compound; symmetry; case; functional; remark; maximum zone-center phonon frequency (no LO-TO splitting) [cm^-1]; experiment
tetragonal FrRb2TaO4; I-42m; +1% biaxial strain parallel to (001); DFT (r2SCAN); without LO-TO splitting; 829; -
Ca2HfS4; I4/mmm; -; MACE-MPA-0 (machine-learned potential); without LO-TO splitting; 403; -
Cu2SiSe3; Imm2; at 0.5 GPa; DFT (PBEsol); without LO-TO splitting; 417; -
hexagonal diamond Si; P63/mmc; -0.75% biaxial strain in the (0001) plane; DFT (PBEsol); without LO-TO splitting; 510; unstrained Si (4-layer polytype, P63/mmc): highest zone-centre phonon 516 cm⁻¹ (powder, Raman at room temperature)